Computed values

WC in Fm-3m, cubic
functional: r²SCAN
average volume per atom: 10.4 Å3/atom
observed: WC (P-6m2): volume = 10.38 Å³/atom (300 K, diffraction)